crystal & space group & functional & remark & computed band gap [eV] & observed \\
\hline
AuK$_3$Se$_{13}$ & P2/c & HSE & - & 1.38 & - \\
C$_{18}$H$_{13}$BF$_2$N$_2$O$_3$ & P-1 & HSE & - & 2.10 & - \\
BaGaLaO$_4$ & P2$_1$/m & HSE & - & 5.19 & - \\
BiNb$_2$O$_6$ & C2/m & HSE & - & 0.00 & - \\
perovskite caesium calcium hydride & Pm-3m & HSE & - & 4.30 & - \\
CrK$_2$N$_4$W & P1 & HSE & - & 1.59 & - \\
S$_2$ScTl & R-3m & HSE & - & 1.31 & S2ScTl (P63/mmc): band gap 1.51 eV (optical) \\
Cu3As & P-3m1 & HSE & - & 0.00 & - \\
NaAg2Be2F7 & R32 & HSE & - & 4.26 & - \\
As$_2$O$_6$TiZn & Pm & r²SCAN & - & 3.05 & - \\
Sr2LaRh & P4/nmm & r²SCAN & - & 0.00 & - \\
thiourea phase V (thiocarbamide) & - & r²SCAN+rVV10 & - & 3.64 & - \\
Ca$_3$N$_6$ThZr$_2$ & C2/m & HSE & - & 1.80 & - \\
KMgAlCl6 & P-31c & HSE & - & 6.65 & - \\
AlAuPdPt & P4mm & r²SCAN & - & 0.00 & - \\
Sr3AsP2 & P-62m & HSE & - & 1.07 & - \\
zircon-type holmium(III) arsenate & - & GW (G₀W₀@r²SCAN) & 4f levels left out & 7.18 & - \\
BaO$_8$PbS$_2$ & Pmc2$_1$ & r²SCAN & - & 5.11 & - \\
As$_2$CsO$_8$Ru & P-3 & r²SCAN & - & 1.09 & - \\
Ba$_4$I$_3$Pt & P2/c & r²SCAN+rVV10 & - & 0.00 & - \\
KAg3HfS4 & P-43m & HSE & - & 2.42 & - \\
Li$_3$PaS$_6$Sc$_2$ & C2/m & HSE & - & 0.00 & - \\
Br$_2$ClMgNa & Cmcm & HSE & - & 5.12 & - \\
GaNa$_3$O$_{12}$S$_3$ & R-3 & HSE & - & 6.96 & - \\
Ca2CuAu & Amm2 & r²SCAN & - & 0.00 & - \\
ClKPbS & R3m & HSE & - & 3.06 & - \\
C$_{14}$H$_{14}$O$_2$S & Pc & r²SCAN+rVV10 & - & 4.02 & - \\
AcCsSe$_2$ & R-3m & HSE & - & 3.19 & - \\
Ag$_4$Mn$_3$O$_8$ & R32 & HSE & - & 2.03 & - \\
Ge$_2$O$_8$PaTm & I-4m2 & HSE & 4f levels left out & 5.04 & - \\
ordered Cs$_{0.75}$Rb$_{0.25}$Br & Cmmm & HSE & - & 5.51 & - \\
P$_6$Pa$_2$PuSr$_3$ & C2/m & HSE & - & 0.00 & - \\